Sc₄SSeTe₄ [R3m] by r²SCAN+rVV10 => average volume per atom 27.3 Å^3/atom
Na₄Al₄As₃P [P1] by PBEsol => average volume per atom 22.7 Å^3/atom
Hf2Ni2Au [P4/mbm], -1% biaxial strain in the (100) plane by SG4 => density of states within about 0.2 eV of the Fermi energy 0.516 states/eV per atom, strain energy per atom 2.906 meV/atom, average of the two in-plane principal stresses (tension taken as positive) -3.019 GPa
Ni₂PbGa₂ [P6₃/mmc], lattice parameters set to Pt₂PbGa₂ values by MACE-MPA-0 (machine-learned potential) => modulus of rigidity (Hill average) 22.47 GPa, Young's modulus (Voigt–Reuss–Hill average) 56.11 GPa, elastic modulus C11 60.45 GPa, elastic modulus C12 25.86 GPa, elastic modulus C13 24.58 GPa, elastic modulus C33 63.48 GPa
NbPt₃S₃Se₅ [P3m1], +0.75% axial strain in the [0001] direction by r2SCAN => density of states within about 0.4 eV of the Fermi energy 0.292 states/eV per atom
Sc2Cu2Ga [P4/mbm], +2.4% uniaxial strain along [110], other dimensions held by PET-OMat-S (machine-learned potential) => strain energy per atom 4.047 meV/atom, uniaxial stress σ (positive in tension) 3.104 GPa
Bi₂SO₅ [P1], at 7.5 GPa by HSE06 => calculated electronic band gap 3.09 eV
La₄Cu₄As₃P [Imm2], at 1.5 GPa by r2SCAN => density of states within about 0.4 eV of the Fermi energy 0.583 states/eV per atom
CrPt₂Ga [P4/mmm] by PBEsol+DMFT => largest paramagnetic-state d-shell local moment at long times 4.002 μ_B, largest unscreened (instantaneous) d-shell local moment 4.140 μ_B
Au₂CuZn [P4/mmm] by r²SCAN+D3(BJ) (remark: doubtful: it includes the strain energy of another functional's geometry) => enthalpy of formation -0.15 eV per atom
Sn₄SeS₃ [Cm], Cm configuration, 50% heteroatomic pairs by mBJ => calculated electronic band gap 0.64 eV [experiment: SnS0.75Se0.25 (alloy, orthorhombic, Pnma): smallest direct gap = 1.2 eV (film, UV-Vis transmission)]
SrLa2SnO6 [R3], +2% biaxial strain in the (0001) plane by r2SCAN => average volume per atom 16.0 Å^3/atom